DFT results

Fe$_4$Sb$_2$TeSe (space group P-6m2, #187), 1/1 SL by DFT (LDA) → net magnetization 0.6 μB per atom
MoRu$_2$Co (space group P-6m2, #187) by DFT (LDA) → net magnetization 0.2 μB per atom
tricobalt nitride (Co$_3$N) (space group P6$_3$22, #182) by DFT-PBE → net magnetization 0.7 μB per atom
NiClBr, 2D slab, bilayer, parallel stacking, Cl over Ni by PBE+D3(BJ) (remark: doubtful) → net magnetization 0.0 μB per atom
face-centered cubic cobalt by DFT-PBEsol → net magnetization 1.7 μB per atom [experiment: saturation moment per atom = 1.7 μB (fcc, approximate value)]
Co$_6$AgIr (space group P-6m2, #187), 1/1 SL by DFT-PBEsol → net magnetization 1.4 μB per atom
TiCrN$_2$ (space group P4/mmm, #123), 1/1 SL by DFT-PBE → net magnetization 0.6 μB per atom
Fe$_2$CuPtNi$_4$ (space group P2/m, #10), 1/1 SL by RPBE → net magnetization 1.1 μB per atom
CoNiCu$_2$ (space group P3m1, #156) by DFT-r2SCAN → net magnetization 0.6 μB per atom
MnSSe (space group P2/m, #10) by DFT (LDA) → net magnetization 0.9 μB per atom
Mo$_2$Co$_3$Pt$_3$ (space group P-4m2, #115) by DFT-PBE → net magnetization 0.4 μB per atom
nickel bromide (NiBr$_2$), 2D slab, bilayer, parallel stacking, Br over Ni by DFT-PBE → net magnetization 0.7 μB per atom
Fe$_2$Co$_2$PdPtNi$_2$ (space group R3m, #160), 1/1 SL by DFT-r2SCAN → net magnetization 1.4 μB per atom
Co2Pt2CuNi (space group Pmn21), 2 + 2 superlattice by LDA (VWN) → net magnetization 0.8 μB per atom
cobalt(II) bromide (CoBr$_2$), 2D slab, bilayer, parallel stacking, Br over Br by rev-vdW-DF2 → net magnetization 1.0 μB per atom
Mn2Ni2SeSTe2 (space group P3m1), 1 + 1 superlattice by revTPSS (remark: doubtful) → net magnetization 0.8 μB per atom
Mn$_6$ZnHgCN (space group P4mm, #99), 1/1 SL by SCAN → net magnetization 2.0 μB per atom
Li$_2$FeO$_2$ (space group P-3m1, #164) by r2SCAN+rVV10 → net magnetization 0.8 μB per atom
L10 PtFe (space group P4/mmm) by RPBE → net magnetization 1.7 μB per atom [experiment: net moment = 1.7 μB/atom]
ZrTiCl$_2$F$_2$ (space group P-6m2, #187), 1/1 SL by DFT-PBE (remark: doubtful) → net magnetization 0.3 μB per atom
Cr2Se2Te, sheet, two layers, parallel, Te over a deeper Se by rev-vdW-DF2 → net magnetization 1.2 μB per atom
Ti2CoRuPt2Cu2 (space group Pmmm), 1 + 1 superlattice by MS2 → net magnetization 0.1 μB per atom
SrMnO3 (space group P63/mmc) by PBE+U → net magnetization 0.6 μB per atom
MnPtTeSe (space group Pmma, #51), 1/1 SL by DFT-PBEsol (remark: not the ground state) → net magnetization 0.8 μB per atom
IrNiPtCu3 (space group P3m1), 2 + 2 superlattice by DFT-PBE (remark: doubtful) → net magnetization 0.2 μB per atom
V2TaNbO8 (space group P-4m2), 2 + 2 superlattice by DFT-PBEsol → net magnetization 0.3 μB per atom
TiVCo$_4$Sn$_2$ (space group P4/mmm, #123), 1/1 SL by DFT-PBEsol → net magnetization 0.6 μB per atom
CoZnOTe (space group P3m1, #156) by LDA+U → net magnetization 0.7 μB per atom
Co2PdPtNi2 (space group P3m1), 1 + 1 superlattice by WC → net magnetization 0.9 μB per atom
LaCeBr$_6$ (space group P-6, #174) by rSCAN → net magnetization 0.1 μB per atom
FeNiSeTe (space group P3m1), 3 + 3 superlattice by DFT-PBE → net magnetization 0.6 μB per atom
ZnMnS$_2$ (space group P3m1, #156) by DFT-HSE06 → net magnetization 1.2 μB per atom